DFT results

- PtSeS [P212121]: r2SCAN+rVV10 net magnetic moment μ 0.00 Bohr magnetons per atom
- Y(CO3)(OH) [Fdd2, no. 43]: r²SCAN formation energy from the elements -2.30 eV/atom
- Na4O(O2) [C2/m, no. 12]: r2SCAN+rVV10 formation energy from the elements -1.25 eV/atom
- MgZnSi2O6 [C2/c, no. 15]: r²SCAN hole effective mass in the heaviest direction 11.38 m₀, splitting between the top two valence bands at the VBM 0.39 eV, minimum CB to CB+1 separation ΔE_min around the CBM 3.22 eV, minimum splitting between the top two valence bands near the VBM 0.09 eV, splitting between the spin-up and spin-down conduction band minima 0.00 eV, energy separation between the VBM and the opposite-spin valence band edge 0.00 eV
- WMoS4 [P-6m2, no. 187], start: r²SCAN: GW (G₀W₀@r2SCAN) calculated electronic band gap 1.71 eV [measured: WMoS4 (alloy, P63/mmc): band gap 1.4 eV (photoluminescence at ambient conditions)]
- RaPbF6 [R-3, no. 148]: HSE calculated minimum vertical gap between the valence and conduction bands 5.53 eV
- Si2TeS3 [C2, no. 5]: HSE calculated electronic band gap 3.06 eV
- KICl [I4/mmm]: r2SCAN+rVV10 lowest zone-center optical phonon frequency 33 cm^-1, highest zone-centre vibrational frequency including the LO shift 208 cm^-1
- Na2PdS2 [Cmc21, no. 36]: r²SCAN ε∞ 6.08, lowest zone-center optical phonon frequency 35 cm^-1, highest zone-centre vibrational frequency including the LO shift 348 cm^-1
- LiAgSO4 [I-4]: r2SCAN+rVV10 formation energy from the elements -1.52 eV/atom
- LiNiP [P4/nmm, no. 129]: phonons alone in r2SCAN, at 300 K electron λ_mfp (300 K, r2SCAN) 2.8 nm
- cubic thallium manganese trichloride: HSE calculated electronic band gap 4.89 eV
- ScCu2Si2 [I4/mmm, no. 139]: r²SCAN formation energy from the elements -0.53 eV/atom
- Na2SiN2 [Ibam, no. 72]: r²SCAN ε∞ 3.43, lowest optical phonon frequency 54 cm^-1, highest zone-centre vibrational frequency including the LO shift 918 cm^-1, Pekar factor 1/ε∞ − 1/ε_0 0.249
- BiIBrCl [Pnma, no. 62]: r2SCAN+D3 theoretical density 5.09 g/cm^3
- Pm2AuZn [P4/mmm, no. 123]: PBEsol, harmonic maximum phonon frequency (PBEsol) 150 cm^-1, PBEsol minimum phonon frequency ω_min (negative if imaginary, otherwise set to 0) 0 cm^-1, lowest Γ-point optical phonon frequency (PBEsol, negative if imaginary) 70 cm^-1, mean vibration frequency ⟨ω⟩ of zinc atoms with the PBEsol functional 106 cm^-1, 1D u_rms (Zn, 298 K, PBEsol) 0.128 angstrom, 1D u_rms (Zn, 0 K, PBEsol) 0.0529 angstrom